Computed values

Q: What does SevenNet-l3i5 (machine-learned potential) give for rhombohedral Bi2FeNiO6 [R3] (remark: without LO-TO splitting)?
A: The maximum zone-center phonon frequency (no LO-TO splitting) is 466 cm-1.

Q: What does PBE+U give for rhombohedral Co2Sn3O8 [R-3m]?
A: The theoretical band gap on the k-point mesh, which may exceed the true gap (0 if below 0.1 eV) is 0.00 eV.

Task: estimate the PBE result for GeSi4C4Sn [Imm2] (+1.5% biaxial strain in the (001) plane) (remark: doubtful: the k-mesh, or the interpolation on it, may be too coarse).
Answer: DOS within ~0.2 eV of E_F 0.135 states/eV per atom

Task: estimate the PBE result for BiScO3 [R3c] (-1.5% biaxial strain in the (0001) plane) (remark: doubtful).
Answer: orientationally averaged effective hole mass (harmonic average) 2.207 m₀

Task: estimate the RPBE result for rhombohedral ScBi2FeO6 [R3] (uniaxial strain ∥ [0001]: +2.4%).
Answer: magnetic moment per atom 0.50 μB/atom

Q: What does PBE give for trigonal InGa3Al2N6 [P3m1] ((0001) in-plane biaxial strain of +2.4%)?
A: The theoretical VBM–CBM gap is 0.96 eV.

Q: What does r²SCAN give for orthorhombic MnFe2Pt [Pmm2] (under biaxial strain of +3% in the (100) plane, other dimensions fixed)?
A: The DOS within ~0.2 eV of E_F is 0.640 states/eV per atom, the near-E_F spin polarization is -54.07 % and the maximum spin magnetic moment on a single atom is 3.846 μB.

Q: What does PBE+SOC give for trigonal Ni2In3 [P-3m1]?
A: The theoretical VBM–CBM gap is 0.00 eV.

Task: estimate the PBEsol result for orthorhombic CuAlO2 [Pna2_1] ((010) in-plane biaxial strain of +2%).
Answer: electron effective mass 0.69 m₀

Q: What does PBEsol give for L12 Ni3Ge (cell parameters taken from Ni3Mn)?
A: The average Fermi velocity is 1.652 10⁵ m/s and the maximum spin magnetic moment on a single atom is 0.000 μB.

Q: What does r²SCANh give for orthorhombic Si2CO6 [C222]?
A: The theoretical E_g (direct) is 7.678 eV.

Task: estimate the rigid-ion Morse (force field) result for monoclinic Mg3ZnO4 [C2/m].
Answer: bulk modulus B_0 173 GPa

Q: What does RPBE give for trigonal MgSiN2 [P3m1]?
A: The lowest zone-center optical phonon frequency (negative if imaginary) is 208.4 cm-1, the mean clamped-ion dielectric constant is 4.782 and the n_avg (long-wavelength limit, mean over directions) is 2.187.

Q: What does PBE give for monoclinic Zr6TiGeO16 [C2] ((001) in-plane biaxial strain of -3.6%)?
A: The orientationally averaged effective hole mass (harmonic average) is 2.022 m₀, the E_strained − E_unstrained is 20.74 meV/atom and the average in-plane stress (tensile positive) is -8.731 GPa.

Task: estimate the rev-vdW-DF2 result for W2Zr2Se7Te [P3m1] (on the lattice of W2Mo2Se7Te).
Answer: DOS within ~0.4 eV of E_F 0.459 states/eV per atom

Q: What does PBE+U give for hexagonal SrMnGe3O9 [P-6c2]?
A: The atomic volume is 14.3 A^3/atom.

Task: estimate the LDA result for Hg2SSe [P3m1] (-2% biaxial strain in the (0001) plane).
Answer: E_strained − E_unstrained 6.409 meV/atom and average in-plane stress (tensile positive) -1.805 GPa

Task: estimate the PBE result for monoclinic Ga3AlAs2Bi2 [Pm] ((001) in-plane biaxial strain of -2%).
Answer: atomic volume 27.6 A^3/atom

Q: What does LDA give for rhombohedral KRbSn2O3 [R-3m] (under biaxial strain of +1.6% in the (0001) plane, other dimensions fixed) (remark: without LO-TO splitting)?
A: The maximum zone-center phonon frequency (no LO-TO splitting) is 693 cm-1.

Task: estimate the PBE result for orthorhombic ScCoP [Pnma].
Answer: lattice parameter a 6.270 angstrom, b 3.750 angstrom and lattice constant c 6.999 angstrom
Experimentally, it has a = 6.268, b = 3.75, c = 7.05 Å (X-ray diffraction, on the paper's own axes).

Q: What does r²SCAN give for Sc2InN3 [P-3m1] (-1% biaxial strain in the (10-10) plane)?
A: The lattice constant c is 15.48 angstrom, the density ρ is 5.877 g/cc, the mean distance to the closest neighbouring atom is 2.245 angstrom, the distance from nitrogen to the closest atom in its first coordination shell is 2.228 angstrom, the maximum distance from N to its first-shell neighbors is 2.320 angstrom and the perpendicular strain ε_⊥ along the (10-10) normal is 0.536 %.

Task: estimate the PBEsol result for orthorhombic CsPbClI2 [Pmmm].
Answer: lattice parameter a 4.548 angstrom, b 5.544 angstrom, lattice constant c 8.362 angstrom, density ρ 4.957 g/cc and mean distance to the closest neighbouring atom 3.209 angstrom

Task: estimate the PBEsol result for orthorhombic Ba3Al2Si2 [Immm] ((100) in-plane biaxial strain of -1.5%).
Answer: DOS within ~0.2 eV of E_F 0.535 states/eV per atom, E_strained − E_unstrained 3.737 meV/atom and average in-plane stress (tensile positive) -1.290 GPa

Task: estimate the PBE result for NbO2 [C2/m] (-4.5% uniaxial strain along [001]).
Answer: atomic volume 13.5 A^3/atom
As measured, unstrained NbO2 (I41/a) has a volume of 11.72 Å³/atom (diffraction).